Within GFN1-xTB (tight binding), SnSi$_4$C$_5$ (P3m1, no. 156) (+0.5% biaxial strain in the (11-20) plane) (remark: without LO-TO splitting) is found to have a highest optical phonon frequency at Γ of 852 cm^-1.
VPtSSe3 (P3m1) (+1.5% shear strain between [1-100] and [0001]) was studied in PBE+D3(BJ), where its DOS within ~0.2 eV of E$_F$ equals 0.461 states/eV per atom, its spin polarization ratio near the Fermi energy equals 76.58 %, its maximum local spin moment equals 1.265 μ_B, its strain energy E$_s$ equals 0.385 meV atom⁻¹ and its shear stress σ$_s$ equals 0.411 GPa.
Within PBEsol, Sn$_2$CSi (P2$_1$/m, no. 11) is found to have a formation energy per atom of 0.47 eV/atom.
Within r²SCAN+D3(BJ)-ATM, K$_2$TaNbO$_6$ (Pm, no. 6) is found to have a calculated bandgap of 2.49 eV. Experimentally, KTa0.5Nb0.5O3 (alloy) has a band gap of 3.6 eV.
marcasite iron ditelluride (-3% uniaxial strain along [010], other dimensions held) was studied in PBE (remark: without LO-TO splitting), where its highest optical phonon frequency at Γ equals 285 cm^-1.
Within PET-OMat-S (machine-learned potential), Mo2SiGe3 (Pm) (+3% biaxial strain in the (001) plane) is found to have a volume of 16.3 Å³/atom.
Ga$_5$AlAs$_6$ (Cm, no. 8) (-0.75% biaxial strain in the (001) plane) was studied in PBE, where its unit-cell parameter a equals 7.004 Å, its b equals 12.13 Å, its unit-cell parameter c equals 7.073 Å, its density equals 4.831 g/cm3, its ⟨d$_{NN}$⟩ equals 2.480 Å and its minimum first-shell distance around Al equals 2.471 Å.
Within PBE, Na$_5$AgF$_6$ (P2/m, no. 10) is found to have a minimum first-shell distance around Ag of 2.434 Å and a longest Ag–X distance (X = first-shell neighbor) of 2.512 Å.
3C-silicon carbide (-1% biaxial strain in the (001) plane) was studied in EDIP (force field) (remark: without LO-TO splitting), where its highest optical phonon frequency at Γ equals 1107 cm^-1. As measured, unstrained SiC (3C (zinc blende), F-43m) has a highest zone-centre phonon of 797.5 cm⁻¹ (292 K, FTIR reflectance).
Within PBE, Hf$_3$Nb$_5$C$_2$N$_6$ (Amm2, no. 38) (+2% biaxial strain in the (001) plane, other dimensions held) is found to have a calculated bandgap of 0.00 eV.
Within PBE, Ti$_6$Co$_3$Al$_7$ (Pmm2, no. 25) is found to have a longest Co–X distance (X = first-shell neighbor) of 2.806 Å.
Within PBE, Ni3Sn2Bi2 (Cm) (at 9 GPa) is found to have a DOS within ~0.2 eV of E$_F$ of 0.395 states/eV per atom.
actinium chloride (P6$_3$/m, no. 176) was studied in r2SCAN (remark: doubtful), where its m$_h$* (harmonic average over directions) equals 1.722 m_0.
AgCuAl$_6$ (P4/mmm, no. 123) (+0.8% biaxial strain in the (001) plane) was studied in LDA, where its unit-cell parameter a equals 5.608 Å, its unit-cell parameter c equals 3.915 Å, its density equals 4.495 g/cm3, its ⟨d$_{NN}$⟩ equals 2.747 Å, its minimum first-shell distance around Cu equals 2.742 Å and its longest Cu–X distance (X = first-shell neighbor) equals 2.804 Å.
Within WC, argutite (germanium dioxide) (-1.6% uniaxial strain along [100]) is found to have a lowest q = 0 optical phonon frequency ν$_{opt}$ (minus sign if imaginary) of 120.0 cm^-1.
Within PBEsol, In2Si2O7 (C2/m) (-2.4% uniaxial strain along [100]) is found to have a unit-cell parameter a of 6.474 Å, a b of 8.728 Å, a unit-cell parameter c of 4.770 Å, a density of 5.018 g/cm3, a ⟨d$_{NN}$⟩ of 1.723 Å and a minimum first-shell distance around Si of 1.613 Å. In experiments on In2Si2O7 (C2/m), a = 6.626, b = 8.604, c = 4.707 Å (single crystal, 300 K, single-crystal X-ray diffraction, on the paper's own axes). In experiments on unstrained In2Si2O7 (C2/m), the density is 5112 kg/m³.
Within PBE, aluminum arsenide (-1.5% biaxial strain in the (001) plane) is found to have a strain energy E$_s$ of 3.703 meV atom⁻¹ and an average in-plane stress (σ$_{xx}$ + σ$_{yy}$)/2 (tensile > 0) of -1.680 GPa.
Cd2SSe (P3m1) (+1% uniaxial strain along [0001]) was studied in r²SCAN+D4, where its calculated minimum direct band gap equals 1.186 eV.
Cu3Au-type PtCu$_3$ was studied in PBE, where its bulk elastic modulus equals 167 GPa.
Within PBE+D3(BJ), K$_3$Cl$_2$Br (I4/mmm, no. 139) is found to have a volume of 32.7 Å³/atom.
BaCaTi$_2$O$_6$ (Pmm2, no. 25) was studied in PW91 (remark: doubtful: it includes the strain energy of another functional's geometry), where its formation energy per atom equals -3.14 eV/atom.
Within PBEsol, InGa2AlP4 (Amm2) (-1% biaxial strain in the (100) plane) is found to have a lowest q = 0 optical phonon frequency ν$_{opt}$ (minus sign if imaginary) of 59.26 cm^-1, a mean clamped-ion dielectric constant of 10.16 and a zero-frequency electronic refractive index (directional average) of 3.188.
molybdenum mononitride (P6$_3$/mmc, no. 194) (+0.8% uniaxial strain along [0001]) was studied in PBEsol, where its unit-cell parameter a equals 2.827 Å, its unit-cell parameter c equals 11.40 Å, its density equals 9.253 g/cm3, its ⟨d$_{NN}$⟩ equals 2.151 Å, its minimum first-shell distance around Mo equals 2.135 Å and its longest Mo–X distance (X = first-shell neighbor) equals 2.200 Å. Experiment gives unstrained MoN (phase not stated) a density of 9180 kg/m³.
V$_2$ZrTiN$_4$ (Pmm2, no. 25) was studied in PET-OMat-S (machine-learned potential), where its lowest q = 0 optical phonon frequency ν$_{opt}$ (minus sign if imaginary) equals -173.7 cm^-1.